vanadium dioxide (VO2) (No. 31) by r²SCAN+U -> mean atomic volume 9.9 Å^3/atom [expt.: VO2 (P21/c): volume 9.79 Å³/atom (diffraction)]
Tl3Fe2Br2Cl7 (No. 12) by r²SCAN+U+rVV10 -> mass density 5.22 g/cm3, decomposition energy (negative if stable) 23 meV per atom
Li3Sc(BO3)2 (P21/c) by r2SCAN meta-GGA -> mass density 2.65 g/cm3, decomposition energy (negative if stable) -5 meV per atom, atomisation energy per atom 5.98 eV/atom
LiCoMoCl6 (P312) by r²SCAN+rVV10 -> max. atomic moment 2.46 μ_B, magnetic polarization J 0.00 T
NaYNiRuO6 (No. 4), element: Na by r²SCAN+U -> calculated electronic band gap of the fully Na-deintercalated structure 0.50 eV
rubidium zinc phosphate (RbZnPO4) (No. 4) by r2SCAN meta-GGA -> magnetization M 0.00 Bohr magnetons per atom
TlYS2 (No. 166) by r²SCAN+rVV10 -> bulk modulus K 53 GPa
Au4In (I4/m) by DFT (PBE) -> E_form -0.10 eV/atom
layered perovskite Sr2VO4, kelvin: 600 by PBEsol+DMFT on the frontier bands at 600 K, paramagnetic -> band gap in the paramagnetic state (frontier-band DMFT) 0.5 eV, screened local moment along a single axis in paramagnetic frontier-band DMFT 1 μ_B, instantaneous on-site magnetic moment along a single axis from dynamical mean-field theory applied to the frontier bands 1 μ_B [expt.: Sr2VO4 (I4/mmm): band gap 0.2 eV (film, optical conductivity)]
BaLaF4 (No. 123) by r2SCAN meta-GGA -> mass density 5.25 g/cm3, atomisation energy per atom 5.59 eV/atom, total DOS at the Fermi energy 0.13 per eV per atom
manganese orthosilicate (Mn2SiO4) (No. 82) by r2SCAN meta-GGA -> E_form -2.36 eV/atom [expt.: Mn2SiO4 (tephroite, Pnma): formation enthalpy -413.3 kcal/mol (298 K)]
lithium metagermanate (Li2GeO3) (No. 15) by DFT-LDA -> mean atomic volume 8.1 Å^3/atom [expt.: Li2GeO3 (Cmc21): volume 10.66 Å³/atom (diffraction)]
MnCoBe4 (No. 186) by r2SCAN meta-GGA -> shear modulus μ 145.8 GPa, E-modulus 332 GPa
AlV2O5 (Fdd2) by r²SCAN+U -> mean atomic volume 11.5 Å^3/atom
BeVF4 (No. 63) by r²SCAN+U -> magnetization M 0.00 Bohr magnetons per atom
LaMn4Sb12 (No. 204) by r2SCAN meta-GGA -> max. atomic moment 3.50 μ_B, magnetic polarization J 0.00 T, magnitude of the spin polarisation P at the Fermi energy 0.0 %, E(lowest non-FM order) − E(FM) -35 meV per magnetic atom
dinickel silicide (Ni2Si) (No. 189) by r2SCAN meta-GGA -> mass density 7.51 g/cm3, decomposition energy (negative if stable) -43 meV per atom, atomisation energy per atom 5.18 eV/atom, total DOS at the Fermi energy 0.30 per eV per atom [expt.: Ni2Si (orthorhombic, Pnma): density 7.4 g/cm³ (298 K)]
silica (SiO2) (No. 217) by r2SCAN meta-GGA -> mass density 1.77 g/cm3, decomposition energy (negative if stable) 16 meV per atom, atomisation energy per atom 6.46 eV/atom [expt.: SiO2 (amorphous, fused quartz glass): density 2.2 g/cm³ (293 K); SiO2 (phase not stated): cohesive energy 6.25 eV per atom (from heats of formation and atomization)]
ZnTe (R3m) by DFT (PBE) -> mean atomic volume 26.5 Å^3/atom [expt.: ZnTe (F-43m): volume 28.22 Å³/atom (diffraction)]
Cs2Pd3S4 (No. 69) by r2SCAN meta-GGA -> mass density 4.87 g/cm3, decomposition energy (negative if stable) -103 meV per atom, atomisation energy per atom 3.73 eV/atom [expt.: Cs2Pd3S4 (C2/m): density 5.07 g/cm³ (X-ray)]
Pa4VS5 (R-3m) by r2SCAN meta-GGA -> mass density 9.39 g/cm3, decomposition energy (negative if stable) 51 meV per atom, atomisation energy per atom 6.09 eV/atom, total DOS at the Fermi energy 0.97 per eV per atom
Fe3Zn (No. 221) by r2SCAN meta-GGA -> max. atomic moment 2.74 μ_B, magnetic polarization J 1.88 T, magnitude of the spin polarisation P at the Fermi energy 75 %, E(lowest non-FM order) − E(FM) 135 meV per magnetic atom
silver iodide (AgI) (No. 225) by r²SCAN+rVV10 -> mean atomic volume 27.9 Å^3/atom [expt.: AgI (P6mm): volume 34.45 Å³/atom (diffraction)]
CaPb2WO6 (No. 7) by r2SCAN meta-GGA -> mean atomic volume 14.8 Å^3/atom
Ba3PdPt5 (No. 164) by r2SCAN meta-GGA -> magnetization M 0.00 Bohr magnetons per atom
Tl5Mo6Te8 (No. 38), no spin by r2SCAN meta-GGA -> mass density 7.24 g/cm3, atomisation energy per atom 3.60 eV/atom, total DOS at the Fermi energy 0.244 per eV per atom
K4ScCr2F12 (No. 43) by r²SCANh -> mean atomic volume 14.9 Å^3/atom
spinel MgIn2O4 (Fd-3m) by DFT (PBE) -> bulk modulus K 130 GPa
cotunnite-type calcium hydride by r²SCAN+rVV10 -> magnetization M 0.00 Bohr magnetons per atom
dolomite-type TmCr(BO3)2 by r²SCAN+U -> E_form -3.02 eV/atom
Ba2CuMoO6 (I4/mmm) by r2SCAN meta-GGA -> mean atomic volume 13.4 Å^3/atom
RbInSn2Se6 (No. 193) by r²SCAN+rVV10 -> E_form -0.70 eV/atom